ferroelectric lithium niobate, uniaxially strained by -0.5% along [112̄0] by PET-OMAD-S (machine-learned potential) (remark: without LO-TO splitting) => maximum zone-center phonon frequency (no LO-TO splitting) 865 1/cm; vs experimental value: unstrained LiNbO3 (R-3): highest zone-centre phonon 738 cm⁻¹ (powder, Raman scattering)
InGa5Al2P8 (Cm) by GFN1-xTB (tight binding) (remark: without LO-TO splitting) => maximum zone-center phonon frequency (no LO-TO splitting) 403 1/cm
lutetium tantalate (P4̄m2) by GGA-PBEsol (remark: without LO-TO splitting) => maximum zone-center phonon frequency (no LO-TO splitting) 660 1/cm
gallium telluride, two-dimensional structure, in-plane εxx = εyy = +1.6% by PET-OMat-S+D3(BJ) (machine-learned potential) (remark: without LO-TO splitting) => maximum zone-center phonon frequency (no LO-TO splitting) 275 1/cm
Sc₂GaN₃ (I4/mmm), uniaxially strained by -3.6% along [001] by GGA-PBEsol (remark: without LO-TO splitting) => maximum zone-center phonon frequency (no LO-TO splitting) 729 1/cm
FePd₃ (P4/mmm) by PET-OMat-S (machine-learned potential) (remark: not the ground state; without LO-TO splitting) => maximum zone-center phonon frequency (no LO-TO splitting) 245 1/cm
tungsten triselenide (P4̄2₁m) by PET-OMAD-S (machine-learned potential) (remark: doubtful: it relaxed to a cell whose proportions differ from the given one's by over 8%; without LO-TO splitting) => maximum zone-center phonon frequency (no LO-TO splitting) 346 1/cm
cubic perovskite strontium titanate, [110]–[001] shear strain: +2.25% by GGA-PBE (remark: without LO-TO splitting) => maximum zone-center phonon frequency (no LO-TO splitting) 519 1/cm; vs experimental value: unstrained SrTiO3 (cubic perovskite, Pm-3m): highest zone-centre phonon 546 cm⁻¹ (earlier experimental reports)
Ti2SiGe (C2/m), +2% biaxial strain in the (001) plane, other dimensions held by r²SCAN (remark: without LO-TO splitting) => maximum zone-center phonon frequency (no LO-TO splitting) 324 1/cm
TbIrSi₂ (Immm) by PET-OMat-S (machine-learned potential) (remark: without LO-TO splitting) => maximum zone-center phonon frequency (no LO-TO splitting) 417 1/cm
BaSr₂O₃ (P3̄m1) by RPBE (remark: without LO-TO splitting) => maximum zone-center phonon frequency (no LO-TO splitting) 409 1/cm
HfZr2Se6 (Immm) by MACE-MPA-0 (machine-learned potential) (remark: without LO-TO splitting) => maximum zone-center phonon frequency (no LO-TO splitting) 192 1/cm
ordered Si₀.₅Ge₀.₅ (R3̄m), +3% biaxial (101̄0) strain at constant perpendicular cell length by PET-OMat-S (machine-learned potential) (remark: without LO-TO splitting) => maximum zone-center phonon frequency (no LO-TO splitting) 449 1/cm; vs experimental value: Si0.5Ge0.5 (diamond-type random alloy, Fd-3m): highest zone-centre phonon 490 cm⁻¹ (film, 300 K, Raman scattering)
MgZnSSe (P3m1) by GGA-PBE (remark: without LO-TO splitting) => maximum zone-center phonon frequency (no LO-TO splitting) 333 1/cm
Y₂Al₂BN₅ (R3m) by PET-MAD-S 1.6 (machine-learned potential) (remark: without LO-TO splitting) => maximum zone-center phonon frequency (no LO-TO splitting) 1126 1/cm
gallium phosphide, two-dimensional structure by r²SCAN (remark: without LO-TO splitting) => maximum zone-center phonon frequency (no LO-TO splitting) 461 1/cm